Computed values

r2SCAN run on Zn12Cu3Mg2Sr2(10-11) slab [R-3m, no. 166] finished: γ_surf = 0.94 J/m²
r2SCAN, from the optical spectrum run on Nd2LaCaTe4 [P4/mmm, no. 123] finished: free-carrier plasma energy = 4.64 eV
strained cells' levels (r2SCAN, without spin-orbit coupling) run on MoW5Te12 [P-62m, no. 189], temperature: 900, bands: hse06, carriers: electrons, doping: 19 finished: deformation potential constant E_1 for electrons = 2.7 eV
r2SCAN run on Al6Tl4Na4Si6O24BrF [R3, no. 146] finished: mean atomic volume = 16.1 Å³/atom
r2SCAN run on AlZn2Ag [Pmm2, no. 25] finished: net spin moment = 0.00 μB/atom
PBEsol run on Nb2CH [P3m1, no. 156] finished: phonon contribution to the resistivity at T = 300 K along the best-conducting axis = 9.53 μΩ cm, electrical resistivity anisotropy ratio (max/min) = 1.01, electron-phonon resistivity at 77 K in the Ziman approximation = 0.89 μΩ cm, phonon-limited (1/ρ)(dρ/dT) at T = 300 K = 0.433 % per K, Drude relaxation time at 300 K = 17.3 fs, unscreened plasma energy ħω_p calculated with the PBEsol functional = 5.44 eV
r2SCAN+rVV10 run on Pd3ZnIn4 [Im-3m] finished: ρ = 10.01 g cm⁻³, cohesive energy per atom = 3.58 eV atom⁻¹, total density of states (TDOS) at E_F = 0.266 per eV per atom
r2SCAN run on Ta2Zr3Hf2ZnO16(010) slab [P1, no. 1] finished: γ_surf = 1.42 J/m²
r2SCAN+U run on VFeF4 [Cmmm, no. 65] finished: maximum local moment m_max = 3.46 μ_B, magnetic polarization J = 0.16 T, FM stabilisation energy against the most favourable competing order = -20 meV per magnetic atom
r2SCAN run on SmSbS3 [P21/c, no. 14] (remark: 4f levels left out) finished: computed smallest direct band-gap energy E_g,dir = 1.62 eV, bandgap calculated with spin–orbit coupling (SOC) = 1.56 eV
r2SCAN+U run on BiMn2O5 [Pbam], temperature: 300 finished: four-phonon scattering fraction for heat-carrying modes at 300 K from the Boltzmann transport equation with r2SCAN+U = 5.9 %, Λ_50 (r2SCAN+U phonon BTE, 300 K) = 45.6 nm
HSE06+D3, of the electrons alone, at long wavelengths run on MoSe2 [P63/mmc, no. 194] finished: birefringence = 1.116, RI = 3.647 [experiment: size of the birefringence 1.44 (layered, uniaxial, at 1550 nm, optically negative, spectroscopic ellipsometry), refractive index 3.26 (2H, at 400 nm, Kramers-Kronig reflectivity)]
r2SCAN run on Si3Te5S [P21/c, no. 14], temperature: 300 finished: r2SCAN BTE lattice thermal conductivity along c at 300 K = 0.63 W m-1 K-1
r2SCAN run on mattagamite (CoTe2), (010)-oriented surface finished: γ_surf = 0.45 J/m²
Boltzmann equation in PET-MAD, on a structure that the potential relaxed and DFT didn't run on GaY3O6 [R-3, no. 148], temperature: 300 finished: wave-like tunneling fraction of κ_L at 300 K from the Boltzmann transport equation with a machine learning potential = 8.00 %, relative contribution of four-phonon processes to the scattering of heat-carrying modes at 300 K, from the Boltzmann transport equation with a machine-learned potential = 3.0 %, MLIP-BTE mean free path Λ_50 at 50% thermal conductivity accumulation at 300 K = 51.9 nm, κ_lat (a axis, 300 K, MLIP-BTE) = 8.85 W m-1 K-1, bb component of the lattice thermal conductivity tensor at 300 K (BTE with MLIP force constants) = 8.85 W m-1 K-1, lattice thermal conductivity κ_L in the c direction at 300 K from the phonon BTE with a machine learning interatomic potential = 7.96 W m-1 K-1
r2SCAN run on AuNb3 [Pm-3m, no. 221] finished: net spin moment = 0.00 μB/atom
r2SCAN run on Pt5Si3 [Fmmm, no. 69] finished: mean atomic volume = 15.7 Å³/atom
PBEsol run on Cu3Al [I4/mmm] finished: computed E_gap = 0.00 eV
r2SCAN+rVV10 run on Ba2HgSe3 [Pnma] finished: formation enthalpy = -1.71 eV atom⁻¹
r2SCAN run on half-Heusler NiTiSi finished: mean atomic volume = 14.2 Å³/atom [experiment: NiTiSi (Pnma): volume 13.19 Å³/atom (diffraction)]
HSE06 run on Ti4Li2O9 [P-3c1, no. 165] finished: net spin moment = 0.00 μB/atom
r2SCANh run on NiLaSrO4 [I4mm, no. 107] finished: computed E_gap = 0.00 eV
r2SCAN+rVV10 run on NbZrMnK5O5F6 [P-421m, no. 113] finished: modulus of rigidity = 36 GPa, elastic modulus (E) = 95 GPa
DD-r2SCANH with spin-orbit coupling run on Al2SiSe [I-42d] finished: computed E_gap = 1.93 eV